C4H7N3O2 (P21/c): theory against experiment

Volume
- calculated, r2SCAN+rVV10: 8.3 Å³/atom
- experiment: 8.75 Å³/atom (100 K, diffraction)
- experiment: 8.87 Å³/atom (293 K, diffraction)
- experiment: 8.76 Å³/atom (90 K, diffraction)
- experiment: 8.77 Å³/atom (97 K, diffraction)